{"formula": "TlYMgS3", "sg": "Cmcm, no. 63", "xc": "HSE", "calculated band gap [eV]": 3.14}
{"formula": "PdTlSi", "sg": "P2_13, no. 198", "xc": "RPBE", "remark": "on (110)", "potential of zero charge in RPBE [V]": -0.97, "double layer's capacitance in RPBE [μF/cm²]": 17.6}
{"formula": "BaAg2SnS4", "sg": "I222, no. 23", "xc": "r²SCAN+rVV10", "energy of formation [eV/atom]": -0.93}
{"formula": "Ag8CdAl6TcF32", "sg": "P-1", "xc": "HSE", "calculated band gap [eV]": 3.06}
{"formula": "Ti3Pt2N2", "sg": "R-3m, no. 166", "xc": "r²SCAN", "remark": "the magnetic order is undecided", "largest atomic moment [μB]": 0.15, "magnetisation [T]": 0.00, "size of the spin polarisation at Fermi level [%]": 0.00, "lead of parallel spins over the best other order [meV per magnetic atom]": -1}
{"formula": "Pt3AuBi5Te3", "sg": "P3m1, no. 156", "xc": "r²SCAN+D4", "density [g/cm³]": 11.48, "energy above competing phases [meV/atom]": 26, "states at Fermi level [per eV per atom]": 0.39}
{"formula": "Rb2Na", "sg": "P6_3/mmc, no. 194", "xc": "r²SCAN+rVV10", "net moment [μB/atom]": 0.00}
{"formula": "Bi6WO12", "sg": "R-3, no. 148", "xc": "r²SCAN+rVV10", "volume [Å³/atom]": 15.2}
{"formula": "TbNb4S8", "sg": "P6_3/mmc, no. 194", "xc": "r²SCAN", "shear modulus [GPa]": 48, "Young's modulus [GPa]": 119}
{"formula": "scheelite-type YVO4", "measured": "bulk modulus 138 GPa (powder, high-pressure XRD)", "xc": "r²SCAN+U", "bulk modulus [GPa]": 155}
{"formula": "Sr23LaBiTe7O48", "sg": "P-1, no. 2", "xc": "r²SCANh", "density [g/cm³]": 5.60, "energy above competing phases [meV/atom]": 10}
{"formula": "Na2CaMn2GeV2O12", "sg": "I4_1/acd, no. 142", "xc": "r²SCAN", "shear modulus [GPa]": 59, "Young's modulus [GPa]": 148}